When B11 TiAu is calculated with PBEsol+DMFT, the maximum PM-phase persistent d-shell moment is 0.115 μB, the maximum short-time (τ = 0) d-shell moment is 1.658 μB and the quasiparticle mass renormalization is 1.152.
We ran PBEsol on YGa₆As₇ (R3m, no. 160) and found that its formation energy per atom is -0.36 eV per atom.
We ran PBEsol on Li₂HfF₆ (P3̄1m, no. 162) (under 9 GPa pressure) and found that its static k value is 8.5.
We ran PBEsol+D3 on MgSnN₂ (Cm, no. 8) and found that its electron band mass is 0.11 m0.
When Sc₂FeAlC (P4/mmm, no. 123) (under 3 GPa pressure) is calculated with MVS, the N(E) within ~0.2 eV of EF is 0.495 states/eV per atom.
When ordered HgMnS₀.₅Te₁.₅ (Pmmm, no. 47) is calculated with PBEsol+SOC, the magnetization M is 1.20 Bohr magnetons per atom.
We ran HSE06 on ordered Zn₂PBr₀.₅Cl₀.₅ (I4̄, no. 82) and found that its theoretical bandgap is 2.87 eV.
When SrLa2RuO6 (R-3) is calculated with PBEsol, the magnetization M is 0.20 Bohr magnetons per atom.
We ran HSE06 on Sc₂Rh₄Zn₂B (I4/mmm, no. 139) and found that its N(E) within ~0.2 eV of EF is 0.344 states/eV per atom.
When Tl2MnGeTe4 (I-42m) is calculated with MACE-MPA-0 (machine-learned potential), the cell volume per atom is 33.0 Å^3/atom. In the lab, it shows a volume of 30.70 Å³/atom (175 K, diffraction).
We ran PET-OMat-S (machine-learned potential) on BaCa2Al2Ga2 (R-3m) and found that its cell volume per atom is 27.8 Å^3/atom.
When Bi₂RuFeO₆ (P4/mmm, no. 123) (under 5 GPa pressure) is calculated with HSE06, the theoretical bandgap is 0.00 eV.
We ran PBEsol on SbBi₃ (Im3̄m, no. 229) and found that its compression modulus is 56 GPa.
When Mn3TeO6 (R-3) is calculated with GW (G₀W₀@r²SCAN), the threshold energy for strong absorption (10 per micrometer) is 4.279 eV, the optical reflectivity at a wavelength of 589 nm is 10.94 %, the n(589 nm) is 1.989, the k at 589 nm is 0.004, the n(193 nm) is 2.219 and the k at 193 nm is 0.319.
We ran TPSS on Ga₅AlSb₄As₂ (Cm, no. 8) (remark: doubtful: it includes the strain energy of another functional's geometry) and found that its formation energy per atom is -0.18 eV per atom.
When Sr₂CdAuZn₄ (Pm, no. 6) is calculated with PBEsol (remark: doubtful: it relaxed to a cell whose proportions differ from the given one's by over 8%), the N(E) within ~0.2 eV of EF is 0.565 states/eV per atom.
When NaYIn₂I₆ (R3, no. 146) is calculated with PBEsol, the elastic constant C13 is 11.27 GPa, the elastic constant C33 is 14.24 GPa, the elastic constant C44 is 5.26 GPa, the Poisson's ratio (Voigt–Reuss–Hill average) is 0.385, the longitudinal sound speed in the polycrystalline material is 2.060 km/s and the vt (polycrystal) is 0.892 km/s.
When Cd3In (Pm-3m) is calculated with r2SCAN, the a is 4.493 Å, the ρ is 8.276 g/cm³, the average nearest-neighbor distance is 3.177 Å, the d_min(Cd–first shell) is 3.177 Å and the maximum first-shell Cd–neighbour separation r_max is 3.177 Å.
We ran PBEsol on HfTaAg (P4/nmm, no. 129) (remark: without LO-TO splitting) and found that its top zone-centre optical mode is 170 cm-1.
When 1T-TiS₂ is calculated with vdW-DF2, the cell volume per atom is 21.2 Å^3/atom. As measured, it has a volume of 19.14 Å³/atom (diffraction).
When Hf₃Pd (Pm3̄n, no. 223) is calculated with AM05 (remark: doubtful: it includes the strain energy of another functional's geometry), the formation energy per atom is -0.27 eV per atom.
We ran HSE06 on Fe₃AlInSi₃ (P1̄, no. 2) (ε_biax = -2% in the (001) plane) and found that its a is 4.475 Å, its lattice constant b is 6.284 Å, its c-axis lattice parameter is 7.673 Å, its ρ is 6.677 g/cm³, its average nearest-neighbor distance is 2.286 Å and its d_min(Fe–first shell) is 2.196 Å.
When Rb₂TaSBr₅ (I4mm, no. 107) is calculated with PBEsol (remark: doubtful), the electron band mass is 1.08 m0.
When Sc₅PSe₄ (I4/m, no. 87) (+0.8% uniaxial deformation along [100]) is calculated with r²SCAN-L, the N(E) within ~0.2 eV of EF is 0.508 states/eV per atom.